Simulation summary

Formula & Space group & Case & measured & Theory & Remark & Result \\
\hline
holmium bismuthide (HoBi) & Fm$\bar{3}$m & - & volume = 30.20 Å³/atom (diffraction) & r2SCAN & - & cell volume per atom 30.9 Å^3/atom \\
Sr(C$_{3}$HO$_{4}$N$_{4}$)$_{2}$·4H$_{2}$O & C2/c & - & - & HSE06 & - & theoretical bandgap energy 2.98 eV \\
Hg$_{8}$Cd$_{3}$TaTe$_{8}$S$_{4}$ & Cm & - & - & r²SCAN+rVV10 & - & cell volume per atom 31.5 Å^3/atom \\
GdBCO (Ba$_{2}$GdCu$_{3}$O$_{7}$) & Pmmm & - & - & r2SCAN & - & rigidity modulus 65 GPa; Young's modulus 166 GPa \\
CuAsSe & Pnma & (201) face & - & r2SCAN & - & WF 4.66 eV \\
alpha-NbPt$_{3}$ & - & (100) face & - & PBEsol & - & specific surface energy 2.11 J/m² \\
silver hexafluorosilicate (Ag$_{2}$SiF$_{6}$) & P$\bar{3}$m1 & (0001) face & - & r²SCAN+rVV10 & about 0.3 eV more on a face of like energy; the crystal distorts in a learned potential & electron affinity E$_{ea}$ calculated with a semilocal XC functional 4.18 eV; semilocal ionization energy 7.05 eV \\
antiperovskite Fe$_{3}$NiN & - & - & - & r²SCAN+rVV10 & - & D$_{calc}$ 7.53 g/cm^3; energy relative to competing phases 53 meV atom⁻¹; cohesive energy per atom 4.97 eV/atom; density of states at the Fermi level 0.72 per eV per atom \\
CuHg$_{2}$BS$_{4}$ & I$\bar{4}$ & - & - & r²SCAN+rVV10 & - & formation energy from the elements -0.32 eV/atom \\
wolframite-type magnesium molybdate & P2/c & $\mathrm{Y_{Mg}}$ & - & the study of a defect in HSE06 (with r²SCAN's lattice and size correction) & - & donor level below the CBM (HSE06) 0.59 eV; distance of the deepest charge transition level from the closer band edge, calculated with HSE06 0.59 eV \\
La$_{3}$GaO$_{6}$ & Cmc2$_{1}$ & - & - & r2SCAN & - & formation energy from the elements -3.34 eV/atom \\
Ni$_{3}$Ir$_{2}$ & I4/mmm & - & - & r²SCAN, from the Fermi surface & - & ⟨ω$_{p}$⟩ 6.07 eV \\
V & Im-3m & - & density = 6.09 g/cm³ (bcc, 293 K), cohesive energy = 514.2 kJ/mol & r2SCAN & - & D$_{calc}$ 6.38 g/cm^3; energy relative to competing phases 0 meV atom⁻¹; cohesive energy per atom 4.67 eV/atom; density of states at the Fermi level 1.67 per eV per atom \\
L21 Au$_{2}$ZrIn & - & - & - & r2SCAN & - & rigidity modulus 27 GPa; Young's modulus 77 GPa \\
CaAg$_{2}$S$_{2}$ & P$\bar{3}$m1 & - & - & r2SCAN & - & bulk modulus K 66 GPa \\
LiMn$_{2}$Al$_{8}$ & Cm & - & - & r2SCAN & - & cell volume per atom 14.8 Å^3/atom \\
In4SnTe7 & Pmn21 & - & - & r²SCAN+rVV10 & - & formation energy from the elements -0.36 eV/atom \\
KNa3Ga4Se6 & C2/m & - & - & r²SCAN+rVV10 & - & formation energy from the elements -1.04 eV/atom \\
Zr$_{2}$Nb$_{2}$Pt & I4/mmm & - & - & r2SCAN & - & bulk modulus K 157 GPa \\
ordered Mg$_{0.4375}$Hg$_{0.0625}$Cd$_{0.5}$Te$_{0.25}$Se$_{0.75}$ & P1 & (012) face & - & r2SCAN & - & specific surface energy 0.38 J/m² \\
Dy$_{11}$S$_{16}$ & P2$_{1}$2$_{1}$2 & - & - & r2SCAN & - & rigidity modulus 34 GPa; Young's modulus 87 GPa \\
NdGa$_{3}$ & P6$_{3}$/mmc & (30$\bar{3}$1) face & - & r2SCAN & - & specific surface energy 1.06 J/m² \\
Ba24CoSn7O40 & I-4 & (101) surface & - & r2SCAN & - & specific surface energy 0.77 J/m² \\
rhombohedral Cl₆GdNa₂Tl & R3̄, rhombohedral & - & - & HSE06 & - & theoretical bandgap energy 5.34 eV \\